{"formula": "Cd5S3Se2 (11-20) surface", "sg": "#160", "case": "4.2 Å film", "xc": "SCAN", "IP [eV]": 6.09}
{"formula": "Sb4SeTe5", "sg": "#12", "case": "sheet, 1 layer", "xc": "HSEsol", "IP [eV]": 5.24}
{"formula": "lithium bismuth iodide LiBiI4", "sg": "#74", "case": "(110) surface, 9.4 Å film", "xc": "PBE", "IP [eV]": 6.24}
{"formula": "mercury zinc sulfide HgZnS2", "sg": "#156", "case": "(11-20) surface, 7.9 Å film", "xc": "HSE06@PBE", "IP [eV]": 6.59}
{"formula": "tantalum vanadium oxide TaVO5", "sg": "#11", "case": "(010) surface, 9.3 Å film", "xc": "PBEsol+U", "IP [eV]": 6.10}
{"formula": "Ga2AlAs2Sb (100) surface", "sg": "#31", "case": "4.1 Å film", "xc": "PBEsol", "IP [eV]": 5.23}
{"formula": "alpha-cristobalite SiO2 (100) surface", "case": "7.6 Å film", "measured": "SiO2 (amorphous): ionisation energy = 9.4 eV", "xc": "HSE06", "IP [eV]": 9.40}
{"formula": "Ga5As4Sb (010) surface", "sg": "#8", "case": "6.2 Å film", "xc": "PBE", "IP [eV]": 4.93}
{"formula": "cadmium mercury zinc telluride CdHgZnTe3", "sg": "#44", "case": "(010) surface, 4.5 Å film", "xc": "PBEsol", "IP [eV]": 5.17}
{"formula": "GeSiC2 (110) surface", "sg": "#122", "case": "11.1 Å film, hydrogen-capped", "xc": "r2SCAN", "IP [eV]": 4.97}
{"formula": "PbCdSSe (11-20) surface", "sg": "#160", "case": "6.0 Å film", "xc": "HSE06@PBE", "IP [eV]": 5.43}
{"formula": "Bi3SbTe6", "case": "sheet", "xc": "r2SCAN", "IP [eV]": 5.48}
{"formula": "Si3H", "case": "sheet", "xc": "HSE06", "IP [eV]": 5.23}
{"formula": "sodium selenide Na2Se", "case": "(110) film, about 10 Å thick, with Ag for the outermost Na", "xc": "HSE06@PBE", "IP [eV]": 6.17}
{"formula": "lithium hafnium fluoride Li2HfF6", "sg": "#162", "case": "(11-20) surface, 10.1 Å film", "xc": "PBE", "IP [eV]": 7.61}
{"formula": "lead oxide Pb2O3", "sg": "#63", "case": "(010) surface, 11.1 Å film", "xc": "PBEsol", "IP [eV]": 5.27}
{"formula": "scandium copper telluride ScCuTe2", "sg": "#156", "case": "(11-20) surface, 8.5 Å film", "xc": "r2SCAN", "IP [eV]": 5.08}
{"formula": "BiSbTe3", "sg": "P2/m", "case": "sheet, 1 layer", "xc": "HSE06@PBE", "IP [eV]": 5.23}
{"formula": "magnesium oxide MgO", "sg": "#225", "case": "(001) surface, 4.3 Å film", "measured": "MgO (Fm-3m): ionisation energy = 6.7 eV (MIES)", "xc": "PBE+D3", "IP [eV]": 5.26}
{"formula": "tungsten sulfide WS2", "sg": "#194", "case": "sheet, 4 layers", "measured": "WS2 (R3m): ionisation energy = 5.74 eV (film, 1 layer)", "xc": "PBE+D3(BJ)", "IP [eV]": 5.08}
{"formula": "Hg2SSe (11-20) surface", "sg": "#156", "case": "8.7 Å film", "xc": "PBEsol+D3", "IP [eV]": 5.69}
{"formula": "TaSiC2 (11-20) surface", "sg": "#160", "case": "6.4 Å film", "xc": "PBE", "IP [eV]": 4.24}
{"formula": "rhombohedral Al4C3", "sg": "R-3m", "case": "(11-20) surface, 6.7 Å film", "xc": "r2SCAN+D3(BJ)", "IP [eV]": 4.89}
{"formula": "KLiAu2S2", "sg": "Amm2", "case": "(010) surface, 8.8 Å film", "xc": "PBE", "remark": "doubtful: the cells may differ in a second way, such as a distortion that only some of them made, so their differences needn't come from the stated change", "IP [eV]": 4.54}
{"formula": "CsCNS (100) surface", "sg": "#62", "case": "4.0 Å film", "xc": "PBEsol", "IP [eV]": 5.88}
{"formula": "InGaAl2N4", "sg": "Cm", "case": "(010) surface, 4.8 Å film", "xc": "PBEsol", "IP [eV]": 5.37}
{"formula": "BiSbSTe2", "case": "sheet", "xc": "PBEsol", "IP [eV]": 5.29}
{"formula": "indium gallium selenide InGaSe2", "sg": "#156", "case": "sheet, 2 layers", "xc": "PBE+D3", "IP [eV]": 5.68}
{"formula": "beta-V2O5", "sg": "P21/m", "case": "sheet, 1 layer", "xc": "PBE+D3(BJ)", "IP [eV]": 8.85}
{"formula": "AlBN2 (11-20) surface", "sg": "#160", "case": "4.3 Å film", "xc": "PBEsol", "IP [eV]": 4.81}
{"formula": "Sb4Te3Se3", "sg": "Cm", "case": "(010) surface, 6.2 Å film", "xc": "PBE", "IP [eV]": 4.34}
{"formula": "SnSb2Te4", "sg": "#166", "case": "sheet, 2 layers", "xc": "r2SCAN", "IP [eV]": 4.78}